Computed values

ordered CdS0.25Se0.5Te0.25 [Pmm2], +1% uniaxial strain along [010]
functional: DFT-PBEsol
calculated direct gap Eg,dir: 0.398 eV

Mg3B2Se6 [Pnnm]
functional: PBE+D3
harmonic average of the effective mass of holes over crystal directions: 0.991 mₑ

hexagonal Co3N
functional: SevenNet-0 (machine-learned potential)
volume per atom: 10 Å3/atom

ordered W0.5Mo0.5S0.5Te1.5 [P3m1]
functional: GLLB-SC
calculated energy gap: 0.6 eV

RuCo2O4 [Imma]
functional: HSEsol
calculated energy gap: 0.0 eV

GaSc2N3 [P-3m1], -2.4% uniaxial strain along [11-20], other dimensions held
functional: PET-MAD-S 1.6 (machine-learned potential)
lowest ω_opt(Γ) (< 0 if imaginary): 114.0 cm^-1

P-AuBr, -4.5% uniaxial strain along [100]
functional: PBE+D3(BJ)
c: 12.48 Å
ρ: 8.495 g/cc
⟨dNN⟩: 2.491 Å
smallest first-neighbour distance of bromine: 2.491 Å
maximum first-shell Br–neighbour separation r_max: 2.491 Å
mean transverse strain ε_trans: 1.861 %
observed: unstrained AuBr (P42/ncm): a = 4.296, c = 12.146 Å (diffraction); unstrained AuBr (tetragonal): density = 8.2 g/cm³ (298 K)

ZrReS2Te2 [P-6m2]
functional: rev-vdW-DF2
volume per atom: 23 Å3/atom

GeGa2Te4 [I-4m2]
functional: SevenNet-0 (machine-learned potential)
ΔHf: -0.1 eV/atom

FeSe [P63/mmc], -1.5% uniaxial strain along [1-100]
functional: DFT (LDA)
average DOS within approximately ±0.2 eV of the Fermi level: 1.121 states/eV per atom
avg. Fermi velocity vF: 2.664 10⁵ m/s
spin polarization around the Fermi energy: -25.36 %
largest local spin magnetic moment μ_spin: 1.510 μB

ordered In0.4Ga0.6P0.4As0.6 [Imm2], at 2 GPa
functional: DFT (LDA)
volume per atom: 23 Å3/atom

VPdSi2 [Pmc21]
functional: DFT-PBE
average DOS within approximately ±0.2 eV of the Fermi level: 0.693 states/eV per atom

ZnGeN2 [R3m], on the lattice of ZnSiN2
functional: DFT-PBEsol
remark: without LO-TO splitting
highest Γ-point phonon frequency: 850 cm^-1
observed: unstrained ZnGeN2 (Pna21): highest zone-centre phonon = 785.9 cm⁻¹ (single crystal, polarized micro-Raman)

MnCr2O4 [F-43m], -1% biaxial strain in the (001) plane
functional: DFT-PBEsol
largest local spin magnetic moment μ_spin: 3.786 μB
strain energy per atom: 1.449 meV per atom
average of the two in-plane principal stresses (tension taken as positive): -2.252 GPa

calcite-type FeBO3, no spin
functional: rSCAN
average DOS within approximately ±0.2 eV of the Fermi level: 0.884 states/eV per atom

LaMn2Si2 [I4/mmm]
functional: DFT-PBE
lattice parameter along the a axis: 4.010 Å
c: 10.63 Å
ρ: 5.924 g/cc
⟨dNN⟩: 2.537 Å
observed: a = 4.116, c = 10.615 Å (295 K, powder X-ray diffraction)